Calculated properties

We ran PBEsol on ThFe2Si2 in I4/mmm (-3.6% uniaxial strain along [100], other dimensions held) and found that its lowest zone-centre optic mode frequency (negative when imaginary) is 143.7 cm^-1.

Experiment gives MnSe2 (Pa-3) a formation enthalpy of -180.5 kJ/mol (single crystal, 298.15 K, recalculated from 630-760 K with estimated heat capacity, emf). We ran r2SCAN+rVV10 on MnSe2 in R-3m (remark: doubtful: it includes the strain energy of another functional's geometry) and found that its E_f is -0.67 eV per atom.

We ran r2SCAN on NiGe₄ in P3₁21 (+2% (0001) biaxial strain) and found that its density of states within about 0.4 eV of the Fermi energy is 0.364 states/eV per atom, its elastic strain energy is 7.115 meV per atom and its mean in-plane stress (negative in compression) is 3.462 GPa.

When BaSbO₃ in C2/m is calculated with SevenNet-l3i5 (machine-learned potential), the E_f is -2.03 eV per atom.

When magnesium metagermanate in P2₁/m (+3% strain applied along the [010] axis) is calculated with HSE06+D3, the effective mass of electrons is 0.39 mₑ.

We ran MS1 on YbTlF₃ in Pm3̄m (remark: 4f levels left out) and found that its calculated bandgap is 4.69 eV.

When Zn₃Hg₃S₂Se₄ in P3m1 is calculated with PET-MAD-S 1.6 (machine-learned potential), the elastic stiffness coefficient c44 is 16.12 GPa, the isotropic Poisson ratio (VRH) is 0.343, the longitudinal sound velocity v_l (polycrystalline) is 3.531 km s⁻¹, the shear sound speed (polycrystalline) is 1.727 km s⁻¹ and the Debye temperature derived from elastic moduli is 197.6 K.

When Ga₃Al₅N₄As₄ in R3m is calculated with PBEsol, the volume per atom is 16.1 Å³ per atom.

We ran r2SCAN on Cu3AgGe2S4Se2 in P1 and found that its harmonic average of the effective mass of holes over crystal directions is 0.288 mₑ.

We ran LDA on vanadium digermanide in I4/mmm and found that its volume per atom is 13.9 Å³ per atom.

Measurements on CoAl (Pm-3m) find a band gap of 0 eV (metallic, no gap). We ran HISS on CoAl in Pnma and found that its calculated bandgap is 0.00 eV.

When GaHg₂CuSe₃S in Cc is calculated with MS0 (remark: doubtful: it includes the strain energy of another functional's geometry), the E_f is -0.33 eV per atom.

We ran PBEsol on In2Ga2AlSb5 in C2221 (+0.5% biaxial strain in the (001) plane) and found that its elastic strain energy is 0.310 meV per atom and its mean in-plane stress (negative in compression) is 0.331 GPa.

Experiment gives Cu2FeSnS4 (I-42m) a band gap of 1.3 eV. When CFTS in Fmm2 is calculated with LDA, the calculated bandgap is 0.00 eV.

We ran r2SCAN on Ca2MnO3 in Immm (remark: doubtful) and found that its effective mass of electrons is 1.03 mₑ.

When AlTiB₄ in P6/mmm (+3% biaxial strain parallel to (112̄0), zero out-of-plane strain) is calculated with r2SCAN, the average distance from each atom to its closest neighbor is 1.963 Å, the shortest B–neighbor distance in the first coordination shell is 1.747 Å and the maximum first-shell B–neighbour separation r_max is 1.784 Å.

We ran HSE06 on Bi₂FeNb₆ in P6̄2m and found that its volume per atom is 18.6 Å³ per atom.

We ran r2SCAN on BiSbTe in Pnma and found that its calculated density is 7.320 g/cm^3, its average distance from each atom to its closest neighbor is 2.964 Å, its length of lattice vector a is 8.569 Å, its lattice parameter b is 4.270 Å, its unit cell dimension c is 11.37 Å and its mean distance between the antimony site and the 3 closest atoms is 2.925 Å.

We ran SevenNet-0 (machine-learned potential) on PbCuAsS4 in I-4 (I-4 order with 33% unlike pairs) and found that its E_f is -0.15 eV per atom.

In experiments on unstrained ZnS (6H, P63mc), the band gap is 3.84 eV. We ran HSE06 on 6H-zinc sulfide (-2% (101̄0) biaxial strain) and found that its calculated minimum direct band gap is 3.382 eV, its elastic strain energy is 7.509 meV per atom and its mean in-plane stress (negative in compression) is -2.640 GPa.

We ran PET-OMat-S (machine-learned potential) on Ir₃PdGe₂ in P6̄m2 (remark: without LO-TO splitting) and found that its ω_max(Γ) is 232 cm^-1.

When Ni₂Mn in P2₁/m (-1.5% strain applied along the [100] axis) is calculated with PBEsol, the volume per atom is 10.7 Å³ per atom.

Measurements on Fe (Im-3m) find a volume of 11.73 Å³/atom (diffraction). We ran r2SCAN+rVV10 on hcp iron in P6₃/mmc and found that its volume per atom is 9.8 Å³ per atom.

When CsK2Cr3Te6 in C2/m (spins alternating (100) planes) is calculated with SCAN0, the largest local magnetic moment (spin contribution) is 3.448 μB.

When InCu₂BSe₄ in Ama2 is calculated with PBEsol, the E_f is -0.21 eV per atom.

When inverse perovskite InTi₃N (+2.4% (111) biaxial strain) is calculated with PBEsol+U, the elastic strain energy is 0.328 meV per atom and the mean in-plane stress (negative in compression) is 2.166 GPa.

When LiTaSe3 in Pnma is calculated with PBEsol, the calculated density is 6.700 g/cm^3, the average distance from each atom to its closest neighbor is 2.476 Å, the length of lattice vector a is 6.272 Å, the lattice parameter b is 11.59 Å, the unit cell dimension c is 5.795 Å and the mean distance between the Se site and its first-shell neighbors is 2.574 Å.

We ran LDA on NiTa2Cl12 in P-1 (-2.4% uniaxial strain along [100]) and found that its net spin moment is 0.13 Bohr magnetons per atom.

When MoTiCN in R3m is calculated with SCAN, the density of states within about 0.2 eV of the Fermi energy is 0.364 states/eV per atom and the mean Fermi velocity ⟨v_F⟩ is 5.490 10⁵ m/s.

We ran HSE06 on ZrCuLa₃S₇ in P6₃ (-2.4% (101̄0) biaxial strain) and found that its calculated bandgap is 2.77 eV.

In the lab, FeCo (Pm-3m) shows a volume of 11.66 Å³/atom (diffraction). When B2 FeCo in Pm3̄m is calculated with SevenNet-l3i5 (machine-learned potential), the volume per atom is 11.5 Å³ per atom.

When Cu₂NbTi₃ in P4/mmm is calculated with PBEsol, the E_f is -0.02 eV per atom.